compound; symmetry; system; observed; method; remark; volume [Å³/atom]
orthorhombic strontium indate; Pnma, #62; -; volume 13.10 Å³/atom (diffraction); DFT-r2SCAN; -; 13
monoclinic Sr2CrNbO6; C2/m, #12; pressure: 6 GPa; -; DFT-PBEsol; not the ground state; 12
monoclinic Ca2CN2Cl2; C2/m, #12; -; -; N12; -; 18
cubic NiSiP; F-43m, #216; -; -; DFT-PBEsol; -; 13
Ca2RuN2; I4/mmm; -; -; DFT (LDA); -; 15
Sc2BiSbO8; Immm; -; -; DFT-PBEsol; -; 12
triclinic Hg3As2Cl2; P-1, #2; -; -; optB88-vdW; -; 29
BeMn2O8; P-3m1; -; -; HSE06+D3; -; 13
orthorhombic BaAlGaSe4; Ama2, #40; ε_[001] = -1.5%, uniaxial; -; DFT-PBEsol; -; 28
orthorhombic Ba3CaBiTe2Br; Immm, #71; -; -; DFT-r2SCAN; -; 41
orthorhombic GeSiO4; Cmmm, #65; (010) in-plane biaxial strain of +0.8%; -; WC; -; 9
rhombohedral CsKH2; R3m, #160; -; -; optB88-vdW; -; 27